Simulation summary

We ran PBEsol on rhombohedral Mg1 Se2 Zn1 (space group R3m) and found that its lowest optical phonon at the zone centre (negative if imaginary) is 50.72 cm⁻¹.
We ran HSE06 on Te substituting for Cl in a sheet of PbCl2 (12.5% Te) (remark: doubtful) and found that its ionization potential is 6.92 eV.
When Te substituting for S in 1T-HfS2 (space group P-3m1) (1 in 18) is calculated with HSE06@PBE, the calculated widest gap near the Fermi level is 1.658 eV and the calculated gap between filled and empty levels is 1.658 eV. When undoped HfS2 (P-3m1) is measured, the band gap is 1.9 eV.
We ran optB88-vdW on WMoSTe3 (space group Imm2) and found that its volume is 25.2 Å³ per atom.
We ran WC on a substitutional P impurity at the S site (next to 1 Ca and 3 Cd) in trigonal Ca2 Cd1 Hg1 S4 (space group P3m1) (6.25% P-doped) and found that its net spin moment of the cell is 1 μB and its largest spin moment on one atom is 0.727 μB.
When tetragonal O2 S1 W1 (space group P4/mmm) is calculated with PBEsol, the volume is 17.0 Å³ per atom.
When cubic Cs1 F6 K1 Pd1 (space group F-43m) is calculated with PET-MAD-S 1.6 (machine-learned potential), the shear modulus (Hill average) is 5.79 GPa, the Young's modulus (Hill average) is 15.84 GPa, the highest zone-centre vibration of the computed cell is 589.0 cm⁻¹, the Poisson's ratio (Hill average) is 0.367, the longitudinal speed of sound in a polycrystal is 2.628 km/s and the transverse speed of sound in a polycrystal is 1.203 km/s.
We ran CHGNet 0.3.0 (machine-learned potential) on monoclinic La2 Ni1 O6 Sn1 (space group P21/c) and found that its volume is 13.3 Å³ per atom.
We ran PBE on BiRuO3 (space group R3c) and found that its lattice constant a is 5.796 Å and its lattice constant c is 12.74 Å.
We ran PBEsol on rhombohedral Bi1 O3 Ti1 (space group R-3c) and found that its density is 8.493 g/cm³, its mean distance to the nearest neighbour is 2.088 Å, its lattice constant a is 5.712 Å, its lattice constant c is 12.66 Å and its mean distance from Ti to its 6 nearest neighbours is 2.013 Å.
When C49 titanium disilicide (001) (d_slab = 8.8 Å) is calculated with r2SCAN (remark: doubtful: it includes the strain energy of another functional's geometry), the surface energy is 1.66 J/m².
We ran PBEsol on monoclinic Cu1 Ni1 (space group C2/m) and found that its energy of formation is 0.03 eV per atom.
When Ag2GeS3 (space group Cmc21) is calculated with PBE, the volume is 23.0 Å³ per atom. As measured, it has a volume of 22.06 Å³/atom (diffraction).
We ran PBEsol on TaMoC2 (space group P-6m2) and found that its density of states within about 0.4 eV of the Fermi level is 0.490 states/eV per atom.
We ran PET-OMAD-S (machine-learned potential) on rhombohedral Pb4 Se1 Sn1 Te4 (space group R3m) (remark: without LO-TO splitting) and found that its top optical phonon is 137 cm⁻¹.
When a neutral As vacancy (next to 6 Ag and 3 Na) in trigonal Ag6 As4 Na3 P2 Sc3 (space group P321) (36-atom host supercell) is calculated with PBE (remark: doubtful), the net spin moment of the cell is 1 μB and the largest spin moment on one atom is 0.105 μB.
When zinc-blende cadmium(II) selenide (110) (d_slab = 6.6 Å) is calculated with r2SCAN, the electron affinity is 4.00 eV. In the lab, CdSe (hexagonal, P63mc) shows an electron affinity of 4.95 eV.
We ran PBEsol on Cr3MnGaAl (space group P4mm) and found that its density of states within about 0.2 eV of the Fermi level is 0.692 states/eV per atom, its shear modulus (Hill average) is 120.1 GPa, its Young's modulus (Hill average) is 303.1 GPa, its elastic constant C11 is 375.3 GPa, its elastic constant C12 is 132.7 GPa and its elastic constant C13 is 148.2 GPa.
When thortveitite-type magnesium diarsenate (110) (space group C2/m) (d_slab = 15.5 Å) is calculated with PBE, the mean distance to the nearest neighbour is 1.764 Å, the distance between the film's outermost nuclei is 14.77 Å and the shortest distance between two atoms is 1.685 Å.
We ran PBEsol on trigonal C1 Hf1 N1 Zr1 (11-20) (space group P3m1) (d_slab = 4.8 Å) and found that its work function is 3.48 eV.
When tetragonal Al5 Cu2 Nb1 Rh5 Ti1 (space group P4mm) is calculated with PBE (remark: doubtful: it includes the strain energy of another functional's geometry), the energy of mixing from Ti2Rh5Cu2Al5 and Nb2Rh5Cu2Al5 in the P4mm structure is 4.072 meV/atom.
When the (100) surface of HfTiO4 (space group I-4m2) (5.9 Å film) is calculated with PBE+U, the electron affinity is 3.46 eV.
We ran PBEsol on a neutral Al vacancy in 211 MAX phase Nb2AlC (32-atom host supercell) and found that its mean outward shift of the defect site's first shell of neighbours is -0.013 Å and its largest shift of a host atom is 0.074 Å.
When a substitutional Cd impurity at the Al site (site 2 of 2) in D022 zirconium trialuminide (1 out of 27) is calculated with PET-OMAD-S (machine-learned potential), the substitution energy is 0.76 eV.
We ran RPBE on SiGeC2 (space group P4/mmm) and found that its volume is 9.7 Å³ per atom.
When a neutral H vacancy in monoclinic Ba1 Ga1 Ge1 H1 (space group Cm) (biaxial ε_∥ = +4.5% on (11-20), 32 atoms/cell) is calculated with PBE, the mean outward shift of the defect site's first shell of neighbours is -0.049 Å and the largest shift of a host atom is 0.060 Å.
We ran PBEsol on tetragonal Mo2 W1 (space group I4/mmm) and found that its density of states within about 0.2 eV of the Fermi level is 0.567 states/eV per atom.
We ran PBE+D3(BJ) on a sheet of TaIrTe4 (space group Pmn21) (2 layers) and found that its cleavage energy is 0.62 J/m².
When rhombohedral Al1 Ga3 O6 (space group R3) is calculated with PBE, the volume is 9.8 Å³ per atom.
We ran r2SCAN on η2-AlCu (100) (d_slab = 6.0 Å) and found that its work function is 4.24 eV.
We ran PET-MAD-S 1.6 (machine-learned potential) on trigonal N4 Nb1 Ta2 V1 (space group P3m1) and found that its bulk modulus is 274 GPa.
We ran rev-vdW-DF2 on alpha-germanium monoselenide (space group Pnma) and found that its energy of formation is -0.25 eV per atom. When it is measured, the formation enthalpy is -50.3 kJ/mol (298.15 K).